DFT results

We ran DFT (r2SCAN) on AgNi$_3$Cu$_2$ (P$\bar{3}$m1) (cell parameters taken from CoNi$_3$Cu$_2$) and found that its transverse sound velocity v$_t$ of the polycrystalline aggregate is 2.895 km/s and its θ$_D$ from the mean sound velocity is 437.3 K.
When Cd$_5$MgSSe$_5$ (P3m1) is calculated with DFT-PBEsol, the transverse sound velocity v$_t$ of the polycrystalline aggregate is 1.710 km/s and the θ$_D$ from the mean sound velocity is 190.7 K.
We ran DFT-PBEsol on RuGa$_2$ (P4/mmm) and found that its transverse sound velocity v$_t$ of the polycrystalline aggregate is 3.008 km/s and its θ$_D$ from the mean sound velocity is 391.8 K. In the lab, RuGa2 (orthorhombic TiSi2 type, Fddd) shows a Debye temperature of 450 K (ceramic, from elastic constants, ultrasonic pulse echo).
We ran SevenNet-0 (machine-learned potential) on MoCu$_3$RuNi$_3$ (Amm2) and found that its transverse sound velocity v$_t$ of the polycrystalline aggregate is 2.383 km/s and its θ$_D$ from the mean sound velocity is 347.1 K.
We ran DFT (r2SCAN) on CaCoGe (C2/m) (at 6 GPa) and found that its transverse sound velocity v$_t$ of the polycrystalline aggregate is 2.734 km/s and its θ$_D$ from the mean sound velocity is 345.5 K.
We ran DFT-PBEsol on PbAl$_2$HfO$_6$ (Amm2) and found that its transverse sound velocity v$_t$ of the polycrystalline aggregate is 3.130 km/s and its θ$_D$ from the mean sound velocity is 465.8 K.
When MnGeN2 (P63/mmc) is calculated with HISS, the transverse sound velocity v$_t$ of the polycrystalline aggregate is 5.077 km/s and the θ$_D$ from the mean sound velocity is 763.2 K.
We ran DFT-PBEsol on Nb3W (Immm) and found that its transverse sound velocity v$_t$ of the polycrystalline aggregate is 2.013 km/s and its θ$_D$ from the mean sound velocity is 263.9 K.
When PdNiCuIn (Pmmm) is calculated with hybrid DFT (HSE06), the transverse sound velocity v$_t$ of the polycrystalline aggregate is 2.422 km/s and the θ$_D$ from the mean sound velocity is 332.9 K.
When Cs2KRbS6 (Cm) is calculated with DFT-PBEsol, the transverse sound velocity v$_t$ of the polycrystalline aggregate is 1.624 km/s and the θ$_D$ from the mean sound velocity is 172.8 K.
When Mn$_3$Fe$_2$Ni (P3m1) is calculated with DFT-PBEsol, the transverse sound velocity v$_t$ of the polycrystalline aggregate is 4.032 km/s and the θ$_D$ from the mean sound velocity is 613.3 K.
We ran DFT-PBEsol on YB (Cmcm) and found that its transverse sound velocity v$_t$ of the polycrystalline aggregate is 3.259 km/s and its θ$_D$ from the mean sound velocity is 411.3 K.
We ran DFT (r2SCAN) on TlAuCdS2 (P2/c) and found that its transverse sound velocity v$_t$ of the polycrystalline aggregate is 0.985 km/s and its θ$_D$ from the mean sound velocity is 111.7 K.
When CsMnVF6 (P-31c) is calculated with SevenNet-0 (machine-learned potential), the transverse sound velocity v$_t$ of the polycrystalline aggregate is 1.638 km/s and the θ$_D$ from the mean sound velocity is 201.8 K.
We ran DFT (r2SCAN) on La2Ni3MnSi4 (P-4m2) and found that its transverse sound velocity v$_t$ of the polycrystalline aggregate is 3.221 km/s and its θ$_D$ from the mean sound velocity is 417.8 K.
When FeCoSi (P6$_3$/mmc) is calculated with DFT-PBEsol, the transverse sound velocity v$_t$ of the polycrystalline aggregate is 3.083 km/s and the θ$_D$ from the mean sound velocity is 469.5 K.